First-principles data

Task: estimate the HSE06 hybrid DFT result for Na$_3$Li$_3$TePo$_2$ [Imm2, No. 44] (+0.75% uniaxial strain along [001]).
Answer: theoretical E$_{gap}$ 2.5 eV

Task: estimate the DFT (PBEsol) result for Ti$_3$RuCoCu [P4mm, No. 99].
Answer: cell volume per atom 14 A^3/atom

Q: What does r²SCAN+D3(BJ) give for TaPt$_2$S$_3$TeSe$_2$ [Cm, No. 8]?
A: The ΔH$_f$ is -0.6 eV per atom.

Task: estimate the CHGNet 0.3.0 (machine-learned potential) result for Li2PtH6 [Fm-3m] (+1.2% biaxial strain in the (001) plane).
Answer: strain energy E$_s$ 0.127 meV/atom and avg. in-plane stress (+ = tension) 0.201 GPa

Task: estimate the PET-OMAD-S (machine-learned potential) result for BeAg2GeTe3Se [P1].
Answer: isotropic shear modulus μ (Hill approximation) 17.32 GPa, Young's modulus E in the Hill approximation 46.64 GPa, Hill-averaged Poisson ratio 0.347, speed of sound (longitudinal, polycrystalline) 3.523 km s⁻¹, transverse elastic wave velocity in the polycrystal 1.706 km s⁻¹ and θ$_D$^el 191.5 K

Q: What does r²SCAN+D3(BJ) give for Te4AsP3Se2 [Cm]?
A: The min. optical phonon freq. at Γ (imag. as negative) is 42.63 1/cm.

Q: What does vdW-DF2 give for NaAlP$_2$Se$_3$S$_3$ [P1, No. 1]?
A: The bulk modulus is 24 GPa.

Q: What does DFT (PBEsol) give for MgCd2ZnTe4 [I-4]?
A: The ΔH$_f$ is -0.5 eV per atom.

Q: What does HSE06 hybrid DFT give for Al6P3AsSb2 [P3m1] (on the lattice of Ga6P3AsSb2)?
A: The theoretical smallest valence-to-conduction band gap at the same k-point is 1.327 eV.

Q: What does DFT (PBEsol) give for CsRbPb$_2$STe$_2$ [Cm, No. 8] (+5.4% shear strain between [001] and [010])?
A: The theoretical smallest valence-to-conduction band gap at the same k-point is 1.125 eV.

Q: What does DFT (PBEsol) give for calcium ferrate(VI) (CaFeO$_4$) [I$\bar{4}$, No. 82] (on the lattice of CaRuO4)?
A: The net magnetic moment μ is 0.0 μB/atom.

Q: What does DFT (PBEsol) give for Be$_2$PbSiP$_4$ [I$\bar{4}$, No. 82]?
A: The DOS within ~0.2 eV of E$_F$ is 0.027 states/eV per atom, the isotropic shear modulus μ (Hill approximation) is 52.46 GPa, the Young's modulus E in the Hill approximation is 129.7 GPa, the C$_{11}$ is 134.2 GPa, the C$_{12}$ is 56.85 GPa and the C$_{13}$ is 56.17 GPa.

Task: estimate the RS-DDH result for Cd$_3$HgSe$_4$ [P3m1, No. 156].
Answer: theoretical smallest valence-to-conduction band gap at the same k-point 0.907 eV

Q: What does DFT-LDA give for Cu$_3$Sn [Pm$\bar{3}$m, No. 221]?
A: The DOS within ~0.4 eV of E$_F$ is 0.285 states/eV per atom.

Task: estimate the r2SCAN meta-GGA result for NaSeO$_4$ [P$\bar{1}$, No. 2].
Answer: ΔH$_f$ -1.0 eV per atom

Task: estimate the vdW-DF2 result for CdHgZn$_2$S$_4$ [P$\bar{4}$2m, No. 111].
Answer: cell volume per atom 25 A^3/atom

Experiment gives unstrained MgTe (zincblende, F-43m) a band gap of 3.4 eV (direct, low temperature).
Q: What does PBEsol+D3(BJ) give for rock salt magnesium telluride (+1.5% biaxial strain in the (111) plane) (remark: doubtful: the gap is so narrow that the bands may be crossed or inverted)?
A: The theoretical smallest valence-to-conduction band gap at the same k-point is 1.693 eV.

Task: estimate the r2SCAN meta-GGA result for NbRuAs [F-43m].
Answer: mass per unit volume 8.536 g cm⁻³, mean nearest-neighbour distance 2.571 Å, cell length a 5.937 Å and ⟨d⟩ from the As site to its 4 NNs 2.571 Å

As measured, unstrained Bi0.5Na0.5TiO3 (rhombohedral perovskite, R3c) has a band gap of 3.07 eV (powder, UV-vis absorption).
Task: estimate the HSE06 hybrid DFT result for NBT (NaBiTi$_2$O$_6$) [Imm2, No. 44] (on the lattice of NaBiHf2O6).
Answer: theoretical E$_{gap}$ 4.1 eV

Task: estimate the HSE06 hybrid DFT result for ScSbCr2O6 [R3] (remark: not the ground state; doubtful).
Answer: electron effective mass 1.42 m₀

Q: What does DFT-LDA give for Sn$_2$PtS$_6$ [P$\bar{3}$m1, No. 164] (on the lattice of Sn2PtSe6) (remark: doubtful: it relaxed to a cell whose proportions differ from the given one's by over 8%)?
A: The theoretical E$_{gap}$ is 0.2 eV.

Task: estimate the r2SCAN meta-GGA result for Ba3Au2Zn2As4 [P-3m1].
Answer: ΔH$_f$ -0.9 eV per atom

Q: What does rMS-RPBEl give for Sc$_3$GeTe$_2$ [P$\bar{3}$m1, No. 164] (on the lattice of Y3GeTe2)?
A: The DOS within ~0.2 eV of E$_F$ is 0.558 states/eV per atom.

Q: What does WC give for TaNb$_2$N$_3$ [P4/mmm, No. 123]?
A: The ΔH$_f$ is -1.0 eV per atom.